{"compound": "NaCl (sodium chloride)", "space_group": "P63/mmc", "system": "started as P-62m", "method": "GW (G₀W₀@PBE)", "calculated VBM–CBM gap [eV]": 7.2, "experiment": "NaCl (NaCl structure, Fm-3m): band gap = 8.6 eV"}
{"compound": "ZrWSSe3", "space_group": "P3m1", "method": "PBE+D3(BJ)", "remark": "doubtful", "DOS within ~0.2 eV of E_F [states/eV per atom]": 0.185}
{"compound": "TaMoN2", "space_group": "P-6m2", "method": "DFT (PBEsol)", "calculated density [g/cc]": 12.28, "mean distance to the closest neighbouring atom [Å]": 2.192, "cell parameter a [Å]": 2.892, "cell length c [Å]": 5.691, "⟨d_NN⟩ (Mo site, 6-fold coordination) [Å]": 2.191}
{"compound": "IrMn", "space_group": "C2/m", "method": "DFT (PBEsol)", "magnetic moment [μ_B/atom]": 0.0}
{"compound": "L12 Fe3Pt", "method": "MACE-MPA-0 (machine-learned potential)", "K_0 [GPa]": 168}
{"compound": "β-NaFeO2-type zinc germanium nitride", "method": "HSE06@PBE", "calculated smallest direct gap [eV]": 2.990, "experiment": "band gap = 3.3 eV (orthorhombic)"}
{"compound": "NbW2MoS8", "space_group": "Pmm2", "system": "+2% biaxial strain in the (010) plane, other dimensions held", "method": "GFN1-xTB (tight binding)", "DOS within ~0.4 eV of E_F [states/eV per atom]": 0.312, "total energy per atom referenced to zero strain [meV/atom]": 8.509, "average in-plane stress (tensile positive) [GPa]": 3.641}
{"compound": "In2Ga3N3As2", "space_group": "R3m", "method": "rev-vdW-DF2", "calculated VBM–CBM gap [eV]": 0.0}
{"compound": "t-tellurium", "method": "DFT (PBE)", "elastic stiffness c33 [GPa]": 65.53, "elastic stiffness c44 [GPa]": 30.39, "ν_H": 0.213, "v_L (polycrystal) [km/s]": 2.624, "aggregate shear-wave velocity V_S [km/s]": 1.584, "Debye temperature from elastic wave velocities [K]": 160.0, "experiment": "C33 = 70.8 GPa (trigonal, single crystal, 298 K), C44 = 31.2 GPa (trigonal, single crystal, constant electric field), Poisson's ratio = 0.33 (hexagonal), longitudinal speed of sound = 2610 m/s (hexagonal, 293 K), transverse speed of sound = 1.41 km/s (polycrystal, 98% dense, ultrasonic pulse-echo), Debye temperature = 153 K (low temperature limit)"}
{"compound": "Fe3Mn6GeSi2", "space_group": "P-3m1", "system": "-1.5% biaxial strain in the (0001) plane", "method": "MACE-MPA-0 (machine-learned potential)", "atomic volume [A^3/atom]": 11}
{"compound": "CuO", "space_group": "P42/mmc", "system": "+3% biaxial strain in the (001) plane, other dimensions held", "method": "DFT-LDA", "DOS within ~0.2 eV of E_F [states/eV per atom]": 0.535, "average Fermi velocity [10⁵ m/s]": 3.094, "total energy per atom referenced to zero strain [meV/atom]": 18.43, "average in-plane stress (tensile positive) [GPa]": 8.802}
{"compound": "NaLiCrO4", "space_group": "Cmcm", "method": "DFT (PBEsol)", "longest Li bond length in the first coordination shell [Å]": 2.058}
{"compound": "Sn3C2Ge", "space_group": "P3m1", "system": "-2.4% biaxial strain in the (0001) plane", "method": "PET-MAD-S 1.6 (machine-learned potential)", "atomic volume [A^3/atom]": 19}
{"compound": "SmCo2Al3", "space_group": "P6/mmm", "system": "+1.5% biaxial strain in the (0001) plane, other dimensions held", "method": "DFT (PBEsol)", "maximum local spin moment [μ_B]": 5.401, "average in-plane stress (tensile positive) [GPa]": 3.299}
{"compound": "Cr3O2Se", "space_group": "P-6m2", "system": "at 5 GPa", "method": "DFT (PBEsol)", "remark": "doubtful", "calculated density [g/cc]": 5.902, "mean distance to the closest neighbouring atom [Å]": 1.987, "Cr-site bond distance averaged over the first neighbor shell [Å]": 2.023}
{"compound": "La2YAl3O9", "space_group": "Cmmm", "system": "at 3 GPa", "method": "DFT (PBEsol)", "cell parameter a [Å]": 5.269, "b lattice parameter [Å]": 15.79, "cell length c [Å]": 3.722, "calculated density [g/cc]": 6.346, "mean distance to the closest neighbouring atom [Å]": 2.007, "shortest bond length from Y to its first coordination sphere [Å]": 2.572}
{"compound": "Fe9Pt2Ge", "space_group": "Cmmm", "system": "-1.5% uniaxial strain along [100]", "method": "DFT (PBE)", "atomic volume [A^3/atom]": 13}
{"compound": "HfMoS4", "system": "freestanding sheet", "method": "DFT (PBEsol)", "cell parameter a [Å]": 3.280, "b lattice parameter [Å]": 5.808, "mean distance to the closest neighbouring atom [Å]": 2.434, "vertical distance between the top and bottom atoms [Å]": 3.158, "shortest bond length from Hf to its first coordination sphere [Å]": 2.493, "longest Hf bond length in the first coordination shell [Å]": 2.563}
{"compound": "YAlO3 (yttrium orthoaluminate)", "space_group": "Imma", "method": "SevenNet-0 (machine-learned potential)", "atomic volume [A^3/atom]": 10, "experiment": "YAlO3 (P63/mmc): volume = 12.34 Å³/atom (diffraction)"}
{"compound": "MgCu2Se2", "space_group": "P-4m2", "system": "+1% uniaxial strain along [100]", "method": "rSCAN", "atomic volume [A^3/atom]": 20}
{"compound": "ZnSn3O4", "space_group": "P4mm", "system": "at 6 GPa", "method": "optB88-vdW", "atomic volume [A^3/atom]": 16}
{"compound": "wurtzite zinc oxide", "system": "+1.5% biaxial strain in the (0001) plane", "method": "DFT (PBEsol)", "atomic volume [A^3/atom]": 12, "experiment": "unstrained ZnO (P63mc): volume = 11.90 Å³/atom (298 K, diffraction)"}
{"compound": "W4S3Se5", "space_group": "Pm", "system": "+3.6% shear strain between [010] and [001]", "method": "r2SCANh", "calculated smallest direct gap [eV]": 1.813}
{"compound": "MoSnTe4", "space_group": "P3m1", "method": "rev-vdW-DF2", "calculated density [g/cc]": 7.098, "mean distance to the closest neighbouring atom [Å]": 2.884, "cell parameter a [Å]": 3.743, "cell length c [Å]": 13.98, "⟨d_NN⟩ (Mo site, 6-fold coordination) [Å]": 2.777}